DFT results

## Ba2AgCuAl6 (space group R-3m, #166)
DFT (PBEsol) results
remark: without LO-TO splitting
highest optical phonon frequency at Γ: 432 cm-1

## CsKPbF6 (space group P3m1, #156), (0001)-plane biaxial strain: -3%, cell clamped out of plane
HSE06 hybrid DFT results
theoretical direct band gap: 5.651 eV

## BN (space group Fmm2, #42), under biaxial strain of +1% in the (010) plane
non-SCC DFTB+LJ (tight binding) results
theoretical direct band gap: 3.822 eV
expt.: BN (hexagonal (layered), P63/mmc): smallest direct gap = 6.42 eV (film, 300 K, photocurrent excitation spectroscopy)

## In2BP3 (space group I-4m2, #119)
PET-OMat-S (machine-learned potential) results
bulk modulus K: 79 GPa

## SrCd2As2O8 (space group R-3, #148)
r2SCAN+D3(BJ) results
remark: doubtful
hole effective mass m_h* harmonically averaged over directions: 3.925 m₀

## MoBr6 (space group P-31m), at 4.5 GPa
DFT-LDA results
lowest q = 0 optical phonon frequency ν_opt (minus sign if imaginary): 63.38 cm-1

## AlSe (space group R-3m, #166)
HSE06+D3(BJ) results
theoretical direct band gap: 2.974 eV
relative total energy (R3m phase taken as zero): 6.53 meV per atom

## VS2 (space group R3m, #160)
r2SCAN+rVV10 results
average volume per atom: 17.6 A^3/atom

## K2CaCl4 (space group C2/m, #12)
HSE06 hybrid DFT results
theoretical direct band gap: 6.475 eV

## ordered Mg0.75Hg0.25S (space group P-43m, #215)
GAM results
bulk modulus K: 52 GPa

## IBrCl2 (space group P-1, #2)
MACE-MPA-0+D3(BJ) (machine-learned potential) results
remark: doubtful: it relaxed to a cell whose proportions differ from the given one's by over 8%; without LO-TO splitting
highest optical phonon frequency at Γ: 312 cm-1

## BaCaF2Br2 (space group P4mm, #99), at the lattice parameters of BaSrF2Br2
HSE06 hybrid DFT results
theoretical direct band gap: 5.762 eV